crystal & symmetry & case & functional & remark & net magnetic moment [μB/atom] & experimental value \\
\hline
KMoBr6 & R-3m, #166 & using the RbMoBr6 cell parameters & MS0 & - & 0.12 & - \\
ScMn2 & Fd-3m & on the lattice of ScOs2 & HISS & - & 2.06 & - \\
Mo2VSe2Te4 & P3m1 & +2% biaxial strain in the (0001) plane, other dimensions held & HSE & - & 0.12 & - \\
Mg3ZnV2O8 & R-3m, #166 & - & LAK & - & 0.14 & - \\
Cr4Al11 & P-1, #2 & under 4 GPa & SOGGA & doubtful: the cells may differ in a second way, such as a distortion that only some of them made, so their differences needn't come from the stated change & 0.00 & - \\
CoPtCu6 & P-6m2, #187 & using the CoPtNi6 cell parameters & r2SCAN+rVV10 & - & 0.21 & - \\
YCrGa5 & P4/mmm, #123 & ferromagnetic & r²SCAN & - & 0.41 & - \\
trirutile copper(II) tantalate & - & - & WC & - & 0.11 & - \\
Fe2NiSi & P4/mmm, #123 & - & r²SCAN & - & 1.29 & Fe2NiSi (inverse Heusler, Hg2CuTi type, F-43m): saturation moment per atom = 1.025 μB (SQUID magnetometry) \\
Gd5Pb3C & P-6c2, #188 & - & PBE+U & - & 2.45 & - \\
HgMnH6 & C2/m, #12 & - & rev-vdW-DF2 & - & 0.35 & - \\
CaTiSeO6 & P-31m & - & r²SCAN & - & 0.06 & - \\
Na2MnS2 & Ibam, #72 & using the Na2CoS2 cell parameters & HSE & doubtful: it relaxed to a cell whose proportions differ from the given one's by over 8% & 1.00 & - \\
Eu2AuGe & Fm-3m, #225 & shear strain of +2.25% between the [001] and [110] directions & GGA-PBEsol & - & 3.35 & - \\
dipotassium hexafluororhenate & P-3m1, #164 & - & GGA-PBEsol & - & 0.33 & - \\
Mg3HfTi2Ag6 & Cmmm & +2% uniaxial strain along [100], other dimensions held & GGA-PBEsol & - & 0.20 & - \\
Zr3Co3Zn2Hg & Amm2, #38 & ordering with Pm symmetry, 50% of pairs unlike & GGA-PBEsol & - & 0.04 & - \\
BaCo2Si & P63/mmc, #194 & (0001) biaxial strain, ε = -3.6% & DFT-LDA & - & 0.00 & - \\
CrAl2 & Pnma & spins alternating (010) planes & r2SCAN+SOC & - & 0.00 & - \\
Cr2NiAu & P4/mmm, #123 & +2.4% [110] uniaxial strain & GGA-PBEsol & - & 0.00 & - \\
FeCoPt6Ni6 & Cm, #8 & - & GGA-PBEsol & - & 0.73 & - \\
LaPdMnGe2 & I-4m2, #119 & 120° spin-spiral state & WC & - & 0.00 & - \\
C10H24Cu2N4O8 & P-1, #2 & under 8 GPa & r2SCAN+D3(BJ) & not the ground state & 0.04 & - \\
manganese diboride & P6/mmm, #191 & - & HSE & - & 0.00 & saturation moment per atom = 0.0833 μB (AlB2 type, bulk magnetic measurements) \\